DFT results

## trigonal Mg2Ti3N2 (P-3m1, No. 164)
r2SCAN results
volume: 14.1 Å³/atom

## rhombohedral Ga3VO7 (R3m, No. 160)
r2SCAN results
magnetic moment: 0.00 μB/atom

## orthorhombic Ni5Al2O8 (Immm, No. 71)
r2SCAN+U results
formation energy: -1.89 eV/atom

## hexagonal Tl3TaO4 (P6_3, No. 173)
r2SCAN results
volume: 24.7 Å³/atom

## rhombohedral Ti3Al25 (R-3m, No. 166)
r2SCAN results
volume: 15.8 Å³/atom

## rhombohedral ordered Sr0.5Ca0.5Te0.5Se0.5 (R3m, No. 160)
r2SCAN+rVV10 results
density: 4.46 g/cm³
energy above competing phases: 42 meV/atom
cohesive energy: 4.49 eV/atom

## cubic Sr3Al2Si3O12 (Ia-3d, No. 230)
an estimate of Ce³⁺'s light (PBEsol ΔSCF and a learned potential's force constants, scaled to measurement) results
estimated energy of Ce³⁺'s 5d-4f emission: 2.35 eV

## monoclinic CsGa(SeO4)2 (C2/m, No. 12)
G0W0@r2SCAN results
calculated band gap by G0W0: 6.47 eV

## cubic ordered Mg0.5Zn0.5Mo2O4 (F-43m, No. 216)
r2SCAN+U results
formation energy: -2.07 eV/atom

## orthorhombic CdBeTe2 (Pca2_1, No. 29)
derived from a search for surface states (r2SCAN+rVV10) results
remark: may differ on a face or cut of like energy
share of the crystal's semilocal gap that the face keeps: 100 %

## Ca3Sn2O7 (Cmc21), interstitial H
the study of a defect in DD-RSH-CAM (with r2SCAN+rVV10's lattice and size correction) results
interstitial hydrogen's donor level below the conduction-band bottom, by DD-RSH-CAM: 0.66 eV
defect's acceptor level by DD-RSH-CAM, above the valence-band top: 5.38 eV
defect's deepest level by DD-RSH-CAM, from the nearer band edge: 0.66 eV
formation energy of interstitial H⁺ at the valence-band top, from H2 gas, by DD-RSH-CAM: -3.32 eV

## H6Si2C2O3 (P321)
r2SCAN+rVV10 results
volume: 12.7 Å³/atom

## tetragonal Dy2Mo3O12 (P-42_1m, No. 113)
r2SCAN results
remark: 4f moments left out
magnetic moment: 0.00 μB/atom

## tetragonal Pd2AuAl (P4/mbm, No. 127), (201) face
r2SCAN results
work function: 4.85 eV

## orthorhombic Ca2NiPd2 (Immm, No. 71)
r2SCAN results
density: 5.83 g/cm³
energy above competing phases: 40 meV/atom
cohesive energy: 3.90 eV/atom
states at Fermi level: 0.37 per eV per atom

## orthorhombic Ti3BO (Cmcm, No. 63)
r2SCAN results
volume: 11.5 Å³/atom

## Ti3BeGe4Sb2 (P4/nmm), (001) surface
r2SCAN results
surface energy: 0.91 J/m2

## tetragonal LaMgNTe (P4/nmm, No. 129)
r2SCAN+rVV10 results
density: 5.22 g/cm³
energy above competing phases: 405 meV/atom
cohesive energy: 4.44 eV/atom
states at Fermi level: 0.30 per eV per atom

## orthorhombic KCuHfSe3 (Pnma, No. 62)
r2SCAN results
volume: 24.8 Å³/atom

## tetragonal ordered Ba0.5Sr1.5TiO4 (P4mm, No. 99)
HSE06 results
formation energy: -3.13 eV/atom

## monoclinic LaN2 (C2/c, No. 15)
r2SCAN results
calculated band gap: 0.00 eV

## tetragonal AgCuZnSiS4 (I-4, No. 82), face: (0 0 1)
r2SCAN+rVV10 results
surface energy of the lowest termination of (001): 0.69 J/m²

## orthorhombic Y2MgPo4 (Pnma, No. 62)
r2SCAN+rVV10 results
volume: 37.0 Å³/atom

## Mo5InB5 (Cmmm), (010) surface
learned potential, on a structure that it relaxed and DFT didn't results
adsorption energy of O by a learned potential, on a structure that it relaxed and DFT didn't: 1.07 eV